Simulation summary

| Compound | Symmetry | Case | Method | Theoretical E$_{gap}$ [eV] | observed |
|---|---|---|---|---|---|
| AlN | F-43m | (110) surface, 14.0 Å film | r²SCAN+D3(BJ) | 3.2 | bulk AlN (zincblende, F-43m): band gap 5.34 eV |
| CeHf$_{3}$O$_{8}$ (cerium hafnium oxide) | Pm$\bar{3}$m | - | DFT (PBE) | 2.0 | - |
| ordered Ge$_{0.5}$Si$_{0.5}$O$_{2}$ | P321 | - | DFT (PBE) | 3.7 | - |
| LuNi$_{2}$B$_{2}$C (100) surface | I4/mmm | 5.1 Å film | DFT (PBE) | 0.0 | bulk LuNi2B2C (I4/mmm): band gap 0 eV (a metal, no gap) |
| CaLi2 | - | (10-10) film, about 11 Å thick, with Y for the outermost Ca | r²SCAN+SOC | 0.0 | - |
| Zr$_{3}$TaC$_{4}$ (zirconium tantalum carbide) | Pm$\bar{3}$m | - | DFT (PBE) | 0.0 | - |
| orthorhombic SnSe | Pnma | sheet, 1 layer | DFT-LDA | 0.8 | SnSe (alpha phase monolayer, staggered black-phosphorus type, Pnma): band gap 2.12 eV (monolayer, film, 4.2 K, scanning tunneling spectroscopy) |
| wurtzite ZnSe | P63mc | (10-10) surface, 10.3 Å film | HSE06@PBE | 2.8 | bulk ZnSe (wurtzite, P63mc): band gap 2.8 eV (0 K, direct) |